Calculated properties

crystal; space group; case; observed; theory; computed bandgap energy [eV]
WSeTe; P3m1, no. 156; -; -; HSE06@PBE; 0.74
zinc-blende Si0.5Ge0.5; F-43m, no. 216; (001) biaxial strain, ε = +0.8%; Si0.5Ge0.5 (alloy, amorphous): optical gap 1.43 eV (film, hydrogenated a-Si,Ge:H, about 50 at.% Ge, magnetron sputtered, Tauc plot); GLLB-SC; 0.75
MoSe2; -; sheet; -; PBE0@PBE; 2.78
InCuAgNi; Pmmm, no. 47; lattice fixed to that of PtAgCuIn; -; LAK; 0.00
orthorhombic Mo2C; -; uniaxial strain ∥ [100]: +3%; unstrained Mo2C (Pbcn): band gap 0 eV (a metal, no gap); DFT-r2SCAN; 0.00
VMgAsO6; Cm, no. 8; -; -; DFT (LDA); 2.04
ordered Sn0.25Si0.75C; P3m1, no. 156; (0001) biaxial strain, ε = +0.75%; -; HSE06@PBE; 2.04
MoVGe4; P21/m, no. 11; uniaxial strain ∥ [100]: -3%; -; DFT (LDA); 0.00
ordered MgScAl0.5Ga0.5O4; Pm, no. 6; -; -; DFT-HSE06; 5.45
Pb2HfZrO6; P4/mmm; -; -; HSE06@PBE; 3.52
hexagonal LaCl3; P63/m; -0.8% biaxial strain in the (0001) plane; unstrained LaCl3 (P63/m): band gap 7.0 eV; DFT-HSE06; 5.71
Sn6In3PdAu2; Cm, no. 8; (100) biaxial strain, ε = -1.5%; -; DFT-PBEsol; 0.00
NaCl-type TlI; -; ε_biax = +1% in the (001) plane, all other strains zero; unstrained TlI (Cmcm): band gap 2.87 eV (single crystal, 2 K, polarised reflectance); GW (G0W0@PBE); 3.41
La2S2Se; P-3m1, no. 164; -; -; HSE06+D3(BJ); 2.41
CoAgO4; Amm2, no. 38; -; -; DFT-PBEsol; 0.00
Mg4SiGe; R-3m; +1.6% biaxial strain in the (0001) plane; -; PBE0@PBE; 1.08
PbSn3S2Se2; -; atomically thin sheet, -0.75% in-plane biaxial strain; -; PBE0@PBE; 2.20
CoRu; P3m1, no. 156; (0001) biaxial strain, ε = +1%; -; DFT-PBEsol; 0.00
NiFe3B2; Fmm2, no. 42; -; -; AM05; 0.00
rock-salt LiF; -; at p = 2.5 GPa; LiF (Fm-3m) at ambient pressure: band gap 14.2 eV; PBE0@PBE; 12.76
PbCdO2; P4/nmm, no. 129; -; -; DFT (LDA); 1.18
Ag8YCs; C2/m, no. 12; lattice fixed to that of CsYZn8; -; DFT-r2SCAN; 0.00
NaRbHI; P4mm, no. 99; +2% strain along [001], no Poisson relaxation; -; PBE+D3; 3.53
GeSi9; Imm2; +2.25% shear strain between [100] and [001]; -; DFT-PBEsol; 0.29